Calculated properties

With r²SCAN, we obtain for LiNaNb2Se6 [Pmm2] a lowest zone-centre optic mode frequency (negative when imaginary) of -69.47 1/cm. Calculations on cubic Cu3PSe4 [P-43m] with TM yield a volume per atom of 20.2 Å³/atom. In experiments on Cu3PSe4 (Pmn21), the volume is 20.39 Å³/atom (diffraction).